Simulation summary

Compound & Space group & System & experiment & Theory & Remark & Calculated VBM–CBM gap [eV] \\
\hline
hexagonal BaAlBO$_3$F$_2$ & P$\bar{6}$2c & -0.5% equibiaxial strain in (0001) & unstrained BaAlBO3F2 (P-62c): optical gap 7.52 eV (UV absorption edge) & PBE0@PBE & - & 9.09 \\
rhombohedral ordered CdSn$_{0.5}$Si$_{0.5}$O$_3$ & R3 & -3.6% biaxial strain parallel to (10$\bar{1}$0), zero out-of-plane strain & - & HSE06@PBE & - & 3.72 \\
GeSe & - & 2D sheet, -3% in-plane biaxial strain & - & HSE06 & - & 1.02 \\
CdPbO2 & P4mm & at 6 GPa & - & WC & - & 0.94 \\
hexagonal NbMo$_3$S$_8$ & P$\bar{6}$m2 & +3% equibiaxial strain in (0001) & - & PBE+D3(BJ) & - & 0.00 \\
trigonal ordered Si$_{0.5}$Ge$_{0.5}$ & P3m1 & under uniaxial strain of +1.5% in the [0001] direction, other dimensions fixed & Si0.5Ge0.5 (alloy, amorphous): optical gap 1.43 eV (film, hydrogenated a-Si,Ge:H, about 50 at.% Ge, magnetron sputtered, Tauc plot) & HSE06@PBE & - & 0.73 \\
hexagonal BaAu$_5$ & P6/mmm & +3% strain applied along the [1$\bar{1}$00] axis & unstrained BaAu5 (P6/mmm): band gap 0 eV (a metal, no gap) & PBEsol+SOC & - & 0.00 \\
InNdLi2 & Fm-3m & - & - & PBE & not the ground state & 0.00 \\
cubic HgCl & Fm$\bar{3}$m & - & HgCl (I4/mmm): band gap 3.5 eV & PBEsol+D3(BJ) & - & 0.00 \\
orthorhombic ordered Cd$_3$Si$_{0.5}$Ge$_{0.5}$O & Imm2 & - & - & LDA & - & 0.00 \\
cubic Ti$_3$SnC$_4$ & P$\bar{4}$3m & - & - & r2SCAN+SOC & - & 1.62 \\
cubic CaSO$_4$ & F$\bar{4}$3m & -1% strain applied along the [111] axis & - & PBE & - & 4.96 \\
Ba2La2MnO6 & I4/mmm & - & - & vdW-DF-C09 & - & 0.00 \\
hexagonal Ga$_6$N$_5$P & P$\bar{6}$m2 & - & - & HSE06@PBE & - & 0.98 \\
monoclinic ordered In$_{0.125}$Ga$_{0.125}$Al$_{0.75}$N & Pm & - & - & PBEsol & - & 2.45 \\
tetragonal ordered Rb$_{1.5}$K$_{1.5}$AuO & P$\bar{4}$m2 & - & - & PBE+U & - & 0.22 \\